Simulation summary

AgAu5In4Sb4 (P-1), at 3 GPa / LDA / density of states N(E) averaged over approximately E_F ± 0.4 eV 0.368 states/eV per atom
yttrium manganese tin silicide (YMn2SnSi) (I4mm, no. 107), uniaxial strain ∥ [110]: +2% / PBEsol / atomic volume 17.5 Å^3/atom
C5 Fe1 O5 (C2/c, no. 15) / HSE06+D3 / cell parameter a 11.73 Å / lattice constant b 6.744 Å / cell parameter along the c axis 9.305 Å / ρ 1.860 g/cm3 / mean NN distance 1.202 Å / conventional-cell β 108.1 deg [measured: a = 11.71, b = 6.8, c = 9.28 Å (X-ray diffraction, on the paper's own axes)]
lithium tantalate (Cmmm, no. 65) / AM05 / hole effective mass (harmonic mean over directions) 2.041 m₀
intermetallic Nb2Au3 (I4/mmm, no. 139) / r2SCAN-L / density of states N(E) averaged over approximately E_F ± 0.2 eV 0.717 states/eV per atom
intermetallic Ta2Ag (Fmmm, no. 69) / PBEsol / density of states N(E) averaged over approximately E_F ± 0.2 eV 0.671 states/eV per atom / mean magnitude of the group velocity on the Fermi surface 4.559 10⁵ m/s / G_Hill 59.50 GPa / E_Hill 160.6 GPa / ν (Hill average) 0.349 / polycrystalline longitudinal sound velocity 4.129 km/s
Bi1 Sb3 Te3 (R-3m, no. 166) / r2SCAN+D3(BJ) / cell parameter a 4.335 Å / cell parameter along the c axis 84.77 Å / ρ 6.913 g/cm3 / mean NN distance 3.017 Å
NiAs-type BaO (P63/mmc), at 8 GPa / PET-OMAD-S (machine-learned potential) / atomic volume 18.4 Å^3/atom
platinum nickel palladium silicide (Pt5NiPdSi2) (I-4m2, no. 119) / PBEsol / density of states N(E) averaged over approximately E_F ± 0.2 eV 0.664 states/eV per atom
intermetallic ScMnPt2 (P4/mmm, no. 123), biaxial ε_∥ = -3.6%, (001) plane / TM / computed band-gap energy 0.00 eV
nitrogen (P6_3/mmc, no. 194) / vdW-DF-cx / computed band-gap energy 6.62 eV [measured: N2 (Pa-3): optical gap 8.5 eV (film, 6 K, VUV absorption)]
lead iron tantalate (Pmm2, no. 25) / MS2 (remark: not the ground state) / total magnetic moment per atom 0.49 μB per atom
intermetallic CuCo2Ni (I-4m2, no. 119) / PBEsol / enthalpy of formation 0.09 eV per atom
intermetallic TaAu2 (Immm, no. 71) / RPA@PBEsol (remark: doubtful: it includes the strain energy of another functional's geometry) / enthalpy of formation -0.08 eV per atom
intermetallic Pd5Cu (P-6m2, no. 187) / SevenNet-0 (machine-learned potential) / G_Hill 44.88 GPa / E_Hill 123.0 GPa / elastic tensor component C11 224.7 GPa / elastic tensor component C12 141.7 GPa / elastic tensor component C13 116.4 GPa / elastic tensor component C33 232.9 GPa
Zn2Hg3SSe4 (R3m) / HSE12s / computed lowest direct bandgap 0.586 eV
Al3 As1 N2 (Cmc2_1, no. 36), (001)-plane biaxial strain: +2.25%, cell clamped out of plane / LDA / hole effective mass (harmonic mean over directions) 1.008 m₀
Al7 As6 P1 (R3m, no. 160) / PBEsol / enthalpy of formation -0.45 eV per atom
intermetallic W2Ru5Cu (Amm2, no. 38) / HSE06 / atomic volume 13.6 Å^3/atom
intermetallic TaCu (Cmcm, no. 63) / r2SCAN / compression modulus 187 GPa
Bi1 Ga4 P3 (I-42m, no. 121) / GFN1-xTB (tight binding) (remark: without LO-TO splitting) / highest optical phonon frequency at Γ 283 cm^-1
Pb3 S2 Se4 Zn3 (P3m1, no. 156) / LDA / computed lowest direct bandgap 0.781 eV
tantalum iron phosphide (Ta6FeP2) (P-62m, no. 189), sheared by +2.25% between the [1-100] and [11-20] axes / HSE12s+SOC / density of states N(E) averaged over approximately E_F ± 0.2 eV 0.551 states/eV per atom / energy difference ΔE with respect to the unstrained lattice 2.563 meV/atom / σ_shear 2.466 GPa
uranium gold antimonide (UAuSb2) (P4/nmm, no. 129), biaxial ε_∥ = +3%, (001) plane / rVV10 / total magnetic moment per atom 0.00 μB per atom [measured: unstrained UAuSb2 (P4/nmm): saturation moment per atom 0.2 μB (1.9 K, spontaneous magnetization)]
Ti7Sn (I4/mmm) / PBEsol / lowest Γ-point phonon frequency excluding acoustic modes (imaginary reported as negative) 80.85 cm^-1
Cu2 Hf1 S1 Se2 (C2/m, no. 12) / HSE06 / smallest first-neighbour distance of selenium 2.402 Å / longest Se–neighbour distance in the first coordination sphere 2.861 Å
CsKNa2Mg4Bi4 (I4mm) / r2SCAN / CBM effective mass 0.09 m₀
Se2 Te1 (C2, no. 5) / RPA@r2SCAN / enthalpy of formation -0.01 eV per atom
wurtzite zinc polonide, biaxial ε_∥ = +2%, (0001) plane / PBEsol / atomic volume 31.9 Å^3/atom [measured: unstrained ZnPo (F-43m): volume 31.39 Å³/atom (diffraction)]
Eu2 S1 Te1 (P4/mmm, no. 123) / HSE06 / total magnetic moment per atom 3.50 μB per atom
intermetallic CaCoSn (P4/nmm, no. 129) / MS-PBEl / total magnetic moment per atom 0.43 μB per atom
Ti2NbN3 (Immm) / PET-MAD-S 1.6 (machine-learned potential) / enthalpy of formation -1.72 eV per atom